Computed values

Task: estimate the r2SCAN result for CaRuO$_3$ [I4/mcm, no. 140].
Answer: average volume per atom 11.4 Å3/atom
Measurements on CaRuO3 (Pnma) find a volume of 11.29 Å³/atom (diffraction).

Q: What does r2SCAN give for BaRh6SiSb3 [P-6m2]?
A: The average volume per atom is 17.8 Å3/atom.

Task: estimate the r2SCAN result for ZnAl2Se4 [I-42m].
Answer: average volume per atom 24.0 Å3/atom
When ZnAl2Se4 (I-4) is measured, the volume is 23.58 Å³/atom (diffraction).

Task: estimate the r²SCAN+U result for NaLi2CeCl6 [R3].
Answer: average volume per atom 23.9 Å3/atom